Simulation summary

When a (010) film of HCdOF (about 11 Å thick (on the ordered crystal's own axes), with Br for the outermost F) is calculated with PBEsol+D3(BJ), the computed smallest direct gap is 1.250 eV.

We ran HSE12 on a cesium substitutional on potassium in KFeFCl2 (P4/mmm) (sublattice concentration 1/6) and found that its computed energy gap between occupied and unoccupied states is 4.992 eV, its total magnetic moment per cell is 0.000 Bohr magnetons and its largest single-site spin moment (m_max) is 3.690 Bohr magnetons.

When neutral antisite iron on the niobium sublattice (site 1 of 5) in Nb14WFe intermetallic (P4/mmm) (32-atom supercell, referenced to the pure elements) is calculated with DFT (r2SCAN), the E_form is 0.82 eV.

When the (1 0 0) surface of ThCr2Si2-type SrCo2Si2 (3.9 Å thick layer) is calculated with BLYP, the work function Φ is 3.21 eV.

We ran mBEEF on Y3Cu3Al2In intermetallic (Amm2) and found that its computed bandgap is 0.00 eV.

When Rh2NiAl intermetallic (Fm-3m) is calculated with DFT (PBEsol), the lowest q = 0 optical phonon frequency ν_opt (minus sign if imaginary) is 161.7 cm⁻¹.

We ran DFT (r2SCAN) on the (1 0 0) surface of calcium magnesium antimonide CaMgSb2 (Pmmn) (10.9 Å thick layer) and found that its computed bandgap is 0.00 eV.

We ran DFT (r2SCAN) on MgAl2O4 (R3m) and found that its average volume per atom is 9.4 A^3/atom. When MgAl2O4 (Fd-3m) is measured, the volume is 9.45 Å³/atom (diffraction).

We ran DFT (PBEsol) on Zr substituting for Hf (7-fold site) in Hf5AgSn3 (P63/mcm) (1 in 20) and found that its near-Fermi-level density of states (DOS, window half-width ≈ 0.4 eV) is 0.687 states/eV per atom.

When DyTi2In3Ga intermetallic (Fmm2) is calculated with DFT (PBEsol), the formation enthalpy is -0.37 eV atom⁻¹.

We ran DFT (PBEsol) on a mercury substitutional on zinc in Zr3Pt2PdZn3 intermetallic (P31m) (sublattice concentration 1/9) and found that its near-Fermi-level density of states (DOS, window half-width ≈ 0.4 eV) is 0.617 states/eV per atom.

We ran DFT (PBEsol) on Li2Sr2AsP (Pmc21) and found that its formation enthalpy is -1.02 eV atom⁻¹.

When an antimony substitutional on rhodium in NbRh intermetallic (P4/mmm) (sublattice concentration 1/16) is calculated with PET-OMat-S (machine-learned potential), the substitution energy E_sub is 0.34 eV.

When CsKSiH6 (F-43m) is calculated with SCAN, the m_h* (harmonic average over directions) is 1.639 m0.

When the (10-10) surface of SrAu2Cu intermetallic (R-3m) (6.4 Å thick layer) is calculated with DFT (PBEsol), the surface energy γ is 1.06 J/m^2.

When the (10-10) surface of CrRh2 intermetallic (P63/mmc) (9.2 Å thick layer) is calculated with DFT (r2SCAN) (remark: doubtful), the net magnetic moment μ is 0.05 μB per atom.